First-principles data

Ca3CePd4 (space group P4/mmm, no. 123)
functional: DFT-PBEsol
density of electronic states g(E) within roughly 0.2 eV on either side of the Fermi level: 1.120 states/eV per atom
near-E$_{F}$ spin polarization: 48.29 %
max. atomic spin moment m$_{s}$: 0.527 μ_B

lead hafnium sulfide PbHfS$_{3}$ (space group R-3, No. 148)
functional: HSE12
calculated E$_{gap}$: 2.05 eV

Cu2SnTe3 (space group Cc), P1 order
functional: EV93
density of electronic states g(E) within roughly 0.4 eV on either side of the Fermi level: 0.198 states/eV per atom

tin platinum sulfide Sn$_{2}$PtS$_{6}$ (space group C2/m, No. 12)
functional: rev-vdW-DF2
m$_{h}$* (harmonic average over directions): 0.535 m_0

W$_{5}$V$_{3}$ intermetallic (space group Cmmm, No. 65)
functional: DFT (LDA)
remark: doubtful
density of electronic states g(E) within roughly 0.2 eV on either side of the Fermi level: 0.565 states/eV per atom

rhombohedral graphite (carbon) (space group R-3m, No. 166), -1.5% [11-20] uniaxial strain
functional: optB88-vdW
volume per atom: 8.6 A^3/atom
experiment: unstrained C (R-3m): volume = 8.74 Å³/atom (diffraction)

K$_{2}$N$_{2}$F (space group C2/m, No. 12)
functional: AM05
calculated E$_{gap}$: 0.00 eV

potassium cyanide (space group Cc, No. 9), at a pressure of 0.5 GPa
functional: DFT-PBEsol
bulk modulus B$_{0}$: 15 GPa
experiment: KCN (cubic, Fm-3m) at ambient pressure: bulk modulus = 14.3 GPa (single crystal, 298 K, derived from single-crystal elastic constants)

copper zinc indium selenide Cu$_{2}$ZnIn$_{2}$Se$_{5}$ (space group Cm, No. 8), same cell size and shape as Cu$_{2}$CdIn$_{2}$Se$_{5}$
functional: DFT-PBEsol
bulk modulus B$_{0}$: 50 GPa

gallium iron oxide (space group P6$_{3}$/mmc, No. 194), up-up-down-down spin configuration
functional: DFT-PBEsol
net magnetic moment μ: 0.00 μB per atom
experiment: FeGaO3 (orthorhombic Pc2_1n, Pna21): saturation moment per atom = 0.09 μB (ceramic, 5 K, vibrating sample magnetometry)

sodium indium fluoride Na$_{5}$InF$_{8}$ (space group I-4, No. 82)
functional: DFT-PBEsol
conduction-band effective mass: 0.59 m_0

indium copper sulfide InCuS$_{2}$ (space group R-3m, No. 166)
functional: DFT-HSE06
calculated E$_{gap}$: 2.19 eV
experiment: InCuS2 (chalcopyrite, I-42d): band gap = 1.54 eV

Ni$_{7}$Cu$_{2}$ intermetallic (space group P-62m, No. 189)
functional: DFT-HSE06
net magnetic moment μ: 0.64 μB per atom

C$_{18}$H$_{10}$Br$_{2}$N$_{2}$O$_{4}$ (space group P2$_{1}$/c, No. 14), at a pressure of 2 GPa
functional: SCAN+rVV10
volume per atom: 9.8 A^3/atom
experiment: C18H10Br2N2O4 (P21/c) at ambient pressure: volume = 11.87 Å³/atom (293 K, diffraction)

K$_{3}$O$_{4}$F (space group I4/mmm, No. 139)
functional: DFT-r2SCAN
density of electronic states g(E) within roughly 0.2 eV on either side of the Fermi level: 1.268 states/eV per atom

WSe2 (space group P-6m2), +3.6% shear strain between [11-20] and [1-100]
functional: rev-vdW-DF2
calculated minimum vertical band gap: 1.556 eV
experiment: unstrained WSe2 (P63/mmc): smallest direct gap = 1.62 eV (300 K, piezoreflectance)